DFT results

We ran rVV10 on tetragonal Al2GaN4Sc [P-42m] and found that its calculated E_g^dir is 3.367 eV.
When tetragonal lead titanate [P4mm] (-0.75% axial strain in the [001] direction) is calculated with PBE0, the calculated E_g^dir is 4.627 eV.
When TiSiO4 [P63mc] is calculated with HSE03, the calculated E_g^dir is 5.377 eV.
Experiment gives Ta2O5 (Amm2) a band gap of 4.0 eV (powder, diffuse reflectance). We ran HSE06@PBE on Ta2O5 [Cmmm] and found that its calculated E_g^dir is 4.548 eV.
When monoclinic CoGaNa2O4 [C2/m] (+2.4% axial strain in the [010] direction) is calculated with PBEsol, the calculated E_g^dir is 1.104 eV.
When ScZnInO4 [R3m] (+0.75% biaxial strain in the (11-20) plane) is calculated with r²SCAN, the calculated E_g^dir is 2.245 eV.
When tetragonal Cd2HgSeTe2 [I-4m2] is calculated with PBEsol+D3(BJ) (remark: doubtful: the gap is so narrow that the bands may be crossed or inverted), the calculated E_g^dir is 0.058 eV.
We ran HSE06@PBE on a sheet of GaTe (gallium telluride) (uniaxial ΔL/L_0 = +3% along the in-plane direction orthogonal to a shortest lattice vector) and found that its calculated E_g^dir is 2.036 eV.